First-principles data

OFR2 gives SmRh₂ (Fd3̄m) a formation energy from the elements of -0.7 eV atom⁻¹. In experiments on it, the formation enthalpy is -196.5 kJ/mol (direct synthesis calorimetry at 1273 K).

vdW-DF-cx gives Ca3WO6 (P21/c) a formation energy from the elements of -3.0 eV atom⁻¹. In the lab, it shows a formation enthalpy of -2933 kJ/mol (298 K).

vdW-DF3-opt2 gives B2 NiAl a formation energy from the elements of -0.7 eV atom⁻¹. Experimentally, it has a formation enthalpy of -117.6 kJ/mol, or -0.60927 eV/atom (298 K).

RPBE predicts that NbAu₂ (P6/mmm) has a formation energy from the elements of -0.1 eV atom⁻¹.

LAK gives hexagonal TbInO₃ (P6₃cm) a formation energy from the elements of -2.9 eV atom⁻¹.

revPBE+D3 predicts that alpha-Bi₂O₃ (P2₁/c) has a formation energy from the elements of -1.2 eV atom⁻¹. When it is measured, the formation enthalpy is -578 kJ/mol (298 K).

RPA gives inverse Heusler Fe2CoSi (F-43m) (on the r2SCAN structure) (remark: from ferromagnetic hcp Co) a formation energy from the elements of -0.3 eV atom⁻¹.

RPBE gives ZnSeO3 (Pbca) (remark: it relaxed far from the starting structure) a formation energy from the elements of -1.0 eV atom⁻¹. When ZnSeO3 (phase not stated) is measured, the formation enthalpy is -155.9 kcal/mol (298 K).

HSEsol predicts that CsCdInTe₃ (C2/c) has a formation energy from the elements of -0.8 eV atom⁻¹.

revPBE+D3 gives cotunnite-type CaH₂ (Pnma) a formation energy from the elements of -0.6 eV atom⁻¹. Experiment gives it a formation enthalpy of -186.2 kJ/mol (298 K).

AM05 predicts that Hf5Sn3 (P63/mcm) has a formation energy from the elements of -0.5 eV atom⁻¹.

HSEsol predicts that Ba₃Tb₂P₄S₁₆ (Pbcn) has a formation energy from the elements of -1.4 eV atom⁻¹.

revPBE+D3 gives C40 NbSi₂ a formation energy from the elements of -0.8 eV atom⁻¹. In experiments on NbSi2 (P6222), the formation enthalpy is -32.1 kcal/mol (298 K).

vdW-DF-cx gives alpha-CdSO₄ a formation energy from the elements of -1.4 eV atom⁻¹. In the lab, it shows a formation enthalpy of -926.17 kJ/mol (298 K).

PBE+D3 predicts that rock-salt ZrC (Fm-3m) has a formation energy from the elements of -0.9 eV atom⁻¹. Measurements on ZrC (Fm-3m) find a formation enthalpy of -48.5 kcal/mol (298 K).

RPBE gives PbCl2-type ThS₂ a formation energy from the elements of -1.9 eV atom⁻¹. Measurements on it find a formation enthalpy of -626.3 kJ/mol (298 K).